Computed values

Experimentally, ZnIn2Se4 (I-4) has a volume of 26.60 Å³/atom (diffraction). We ran r²SCAN on defect chalcopyrite ZnIn2Se4 and found that its mean atomic volume is 27.5 Å3/atom.

When tetragonal BeCuAgGeSe4 (space group I-4) is calculated with HSE06, the mean atomic volume is 21.8 Å3/atom.

We ran optB88-vdW on HfSn2S5Se (space group Cm) (-3% uniaxial strain along [001]) and found that its mean atomic volume is 23.7 Å3/atom.

We ran HISS on tetragonal FePt2Cd (space group P4/mmm) and found that its mean atomic volume is 15.8 Å3/atom.